DFT results

In the lab, SiC (R3m) shows a band gap of 3.0 eV (33R). HSE06 gives 33R-SiC a computed bandgap of 2.9 eV.
r2SCAN predicts that ordered Mg0.5Hg0.5Te (No. 123) has a computed bandgap of 0.0 eV.
Measurements on CdTe (wurtzite, P63mc) find a band gap of 1.53 eV (nanostructure, micro-photoluminescence). PBE+D3(BJ) predicts that wurtzite CdTe (P63mc) (at 1.5 GPa) has a computed bandgap of 0.9 eV.
In experiments on unstrained TiBaO3 (Pm-3m), the band gap is 3.41 eV (thermal gap from high-temperature equilibrium conductivity (above 600 C), conductivity minimum vs PO2). GW (G₀W₀@PBE) predicts that cubic perovskite TiBaO3 (-1.6% (001) biaxial strain) has a computed bandgap of 3.0 eV.
HSE06@PBE gives Ga6P4SbAs (No. 6) ((001)-plane biaxial strain: -3.6%, cell clamped out of plane) a computed bandgap of 0.9 eV.
Measurements on unstrained TiO2 (anatase, I41/amd) find a band gap of 3.21 eV (powder, UV-vis diffuse reflectance). HSE06 predicts that anatase TiO2 (No. 141) (+2.4% strain applied along the [001] axis) has a computed bandgap of 3.8 eV.
rev-vdW-DF2 predicts that TaSi2C3 (No. 44) (+2% (001) biaxial strain) has a computed bandgap of 0.0 eV.
In experiments on GaN (hexagonal, P63mc), the band gap is 3.36 eV (300 K). HSEsol predicts that rocksalt GaN (No. 225) has a computed bandgap of 1.8 eV.
HSE06@PBE predicts that MgCd2Zn3Se6 (P31m) (+2.4% uniaxial strain along [1-100], other dimensions held) has a computed bandgap of 2.1 eV.
PBEsol predicts that AuPd (No. 166) has a computed bandgap of 0.0 eV.
HSE06@PBE predicts that SnGeSb4Te8 (No. 12) (remark: doubtful: the step to a band edge, which was taken from another method's bands, may not hold here) has a computed bandgap of 0.3 eV.
GW (G₀W₀@PBEsol) predicts that SiGeO4 (Cmmm) has a computed bandgap of 5.3 eV.
HSE06@PBE gives ordered InSe0.5S0.5 (No. 186) (P = 2 GPa) a computed bandgap of 1.3 eV.
PBE+D3(BJ) gives Si3C2Ge (Pmm2) a computed bandgap of 0.0 eV.
revPBE+D3(BJ) predicts that ordered LiBr0.5Cl0.5 (No. 74) has a computed bandgap of 5.5 eV.
PBE gives TiSi3O8 (C2/m) a computed bandgap of 1.8 eV.